Computed values

At the PET-OMAD-S (machine-learned potential) level, anatase-type zirconia in I4$_1$/amd shows a cell volume per atom of 14 Å³/atom. Experiment gives ZrO2 (P21/c) a volume of 11.73 Å³/atom (298 K, diffraction).

According to PBEsol, zinc-blende gallium arsenide has a cell volume per atom of 23 Å³/atom. In the lab, it shows a volume of 22.59 Å³/atom (diffraction).

At the r2SCAN level, tetragonal titanium diantimonide in I4/mcm shows a cell volume per atom of 22 Å³/atom. Measurements on it find a volume of 21.42 Å³/atom (293 K, diffraction).

According to optB88-vdW, NaLi3Cl4 in Pm-3m has a cell volume per atom of 18 Å³/atom.

At the BLYP+D3(BJ) level, hexagonal lithium peroxide in P6$_3$/mmc (P = 6 GPa) shows a cell volume per atom of 7 Å³/atom. In experiments on LiO (P63/mmc) at ambient pressure, the volume is 8.47 Å³/atom (diffraction).

According to r2SCAN, tetragonal intermetallic WMo$_2$Pt in P4/mmm has a cell volume per atom of 15 Å³/atom.

According to PBEsol, zinc-blende CdTe in F-43m (-3% uniaxial strain along [111]) has a cell volume per atom of 34 Å³/atom. Experiment gives unstrained CdTe (F-43m) a volume of 34.01 Å³/atom (diffraction).

According to PBEsol, cubic intermetallic Li$_2$AuSn in F-43m (P = 4 GPa) has a cell volume per atom of 16 Å³/atom. Measurements on Li2AuSn (F-43m) at ambient pressure find a volume of 16.68 Å³/atom (diffraction).